In the lab, unstrained CdS (P63mc) shows a band gap of 2.4 eV (bulk). When cadmium sulfide [P63/mmc, hexagonal] (+3% biaxial strain in the (11-20) plane, other dimensions held) is calculated with PBEsol+D3, the calculated bandgap energy is 0.42 eV.

When TiHfFe4 [F-43m] is calculated with PET-OMat-S (machine-learned potential), the lowest zone-centre optic mode frequency (negative when imaginary) is 142.1 1/cm.

We ran revTPSS on inverse perovskite Ca3PbO and found that its E_f is -1.60 eV/atom.

When PtSTe [P3m1, trigonal] (at 0.5 GPa) is calculated with r2SCAN+D3(BJ), the relative volume change is -0.967 %.

We ran GGA-PBEsol on ordered SrBr1.5I0.5 [P-6m2, hexagonal] and found that its calculated lowest direct band-gap energy E_dir is 3.194 eV.

When moschelite (mercurous iodide) (at 1 GPa) is calculated with PBE0@PBE, the calculated lowest direct band-gap energy E_dir is 3.083 eV.

When a two-dimensional (2D) nanosheet of PTeAsSe2 (+6% uniaxial strain in its plane, at right angles to a shortest lattice vector) is calculated with PW91 (remark: doubtful: the k-points may have missed a band edge, or a crossing of bands), the ionization potential is 4.47 eV.

When cubic perovskite cesium thallium trichloride [Fm-3m, cubic] (+3% uniaxial strain along [111]) is calculated with HSE06@PBE, the calculated lowest direct band-gap energy E_dir is 1.674 eV.

When CdCrSeTe [R3m, rhombohedral] is calculated with GGA-PBEsol, the atomic volume is 28.0 Å3/atom.

When AgVOSe [Pmm2, orthorhombic] is calculated with GGA-PBEsol, the E_f is -0.78 eV/atom.

When a two-dimensional (2D) nanosheet of ordered As2S1.5Se1.5 (-1% biaxial strain in its plane) is calculated with GGA-PBE, the ⟨dNN⟩ is 2.417 Å, the thickness excluding van der Waals radii is 5.854 Å, the smallest first-neighbour distance of sulfur is 2.273 Å and the maximum distance from S to its first-shell neighbors is 2.545 Å.

When ordered HgTe0.5S0.5 [P-4m2, tetragonal] (on the lattice of Cd2TeS) is calculated with GGA-PBEsol, the ⟨dNN⟩ is 2.615 Å and the average distance from the Hg site to its 4 nearest neighbors is 2.663 Å.

When iron selenide [P63/mmc, hexagonal] is calculated with LDA, the net magnetization is 0.96 μB per atom.

When rock-salt titanium nitride [Fm-3m, cubic] (+1.5% biaxial strain in the (001) plane, other dimensions held) is calculated with GFN1-xTB (tight binding), the lowest zone-centre optic mode frequency (negative when imaginary) is 249.2 1/cm.

When Ba3Al3SiGe2 [R32, rhombohedral] (+4.5% biaxial strain in the (0001) plane) is calculated with GGA-PBE, the electronic DOS in a window of about ±0.2 eV centered on the Fermi energy is 0.601 states/eV per atom and the avg. in-plane stress (+ = tension) is 4.101 GPa.

We ran WC on PtNiAl3 [P3m1, trigonal] (at 12 GPa) and found that its electronic DOS in a window of about ±0.2 eV centered on the Fermi energy is 0.199 states/eV per atom.

When Ru3Ga [Fm-3m, cubic] is calculated with PET-OMat-S (machine-learned potential), the bulk modulus is 232 GPa.

We ran MACE-MPA-0 (machine-learned potential) on Cd3Al2O6 [R3m, rhombohedral] (remark: without LO-TO splitting) and found that its highest optical phonon frequency at Γ is 607 1/cm.

When ScAlN2 [P4/mmm] (+3% biaxial strain in the (100) plane) is calculated with HSE, the calculated bandgap energy is 1.76 eV.

We ran GGA-PBE on Pd2Ag7Cu3Sn4 [Pm, monoclinic] (-2.4% uniaxial strain along [001]) and found that its electronic DOS in a window of about ±0.4 eV centered on the Fermi energy is 0.311 states/eV per atom.

When TiTaCo6 [P4/mmm, tetragonal] is calculated with SevenNet-0 (machine-learned potential), the lowest zone-centre optic mode frequency (negative when imaginary) is 107.3 1/cm.

When Sn3S5Se [P3m1, trigonal] is calculated with SevenNet-l3i5+D3(BJ) (machine-learned potential), the E_f is -0.51 eV/atom.

Measurements on unstrained SiC (P3m1) find a volume of 10.35 Å³/atom (diffraction). We ran MACE-MPA-0 (machine-learned potential) on 39R-silicon carbide (-1.5% biaxial strain in the (11-20) plane) and found that its atomic volume is 10.3 Å3/atom.

When ordered LiFeP0.5As0.5 [P4mm, tetragonal] (spins alternating (110) planes) is calculated with GGA-PBE, the electronic DOS in a window of about ±0.4 eV centered on the Fermi energy is 0.474 states/eV per atom, the largest local magnetic moment (spin contribution) is 0.918 μ_B and the energy difference E − E(FM start) is -16.66 meV per Fe atom.

We ran r2SCAN+D3(BJ)-ATM on Al2GeSiO7 [Cm] and found that its CBM effective mass is 0.46 m_e.

We ran PET-OMat-S (machine-learned potential) on Fe3CoB4 [Pc, monoclinic] and found that its Hill-averaged shear modulus GH is 132.7 GPa, its Hill-averaged Young's modulus is 338.7 GPa, its maximum zone-centre phonon frequency ω_max of the modelled cell is 738.9 1/cm, its ΔE relative to the Imm2 configuration is 10.04 meV per atom, its νH is 0.277 and its longitudinal sound velocity vl (polycrystalline) is 7.803 km/s.

We ran LDA on ordered InP0.5Sb0.5 [R3m, rhombohedral] and found that its atomic volume is 29.4 Å3/atom.

When TaW2Mo3 [Pm] (+1.5% uniaxial strain along [100], other dimensions held) is calculated with GGA-PBE, the electronic DOS in a window of about ±0.2 eV centered on the Fermi energy is 0.447 states/eV per atom.

When calcite-type cadmium carbonate is calculated with HSE, the calculated lowest direct band-gap energy E_dir is 5.606 eV.

We ran GGA-PBEsol on Sn2S3Te [R-3m] (+1% uniaxial strain along [11-20]) and found that its atomic volume is 25.6 Å3/atom.

When Co3Cu2 [P3m1, trigonal] is calculated with GGA-PBEsol, the net magnetization is 0.96 μB per atom.

We ran GGA-PBE on WCrN2 [P3m1] and found that its atomic volume is 11.2 Å3/atom.